Calculated properties

Experimentally, Ga2O3 (C2/m) has a volume of 10.44 Å³/atom (273 K, diffraction).
Task: estimate the GGA-PBEsol result for Ga2O3 [R3m].
Answer: mean atomic volume 10.3 Å3/atom

Q: What does rev-vdW-DF2 give for Sr2SCl2 [P-3m1]?
A: The Hill-averaged shear modulus G_H is 12.96 GPa, the VRH Young's modulus is 33.28 GPa, the stiffness matrix element C11 is 62.68 GPa, the stiffness matrix element C12 is 26.12 GPa and the stiffness matrix element C13 is 25.19 GPa.

Q: What does MACE-MPA-0 (machine-learned potential) give for Ta3NbRu2 [Amm2]?
A: The B_0 is 263 GPa.

Task: estimate the r2SCAN+D3(BJ) result for In3GaSe2S2 [R3m] (at 4.5 GPa).
Answer: lattice constant a 3.780 angstrom, c 46.46 angstrom, density 5.514 g/cm^3, mean distance to the closest neighbouring atom 2.499 angstrom, shortest Ga nearest-neighbour distance 2.448 angstrom and longest Ga bond length in the first coordination shell 2.565 angstrom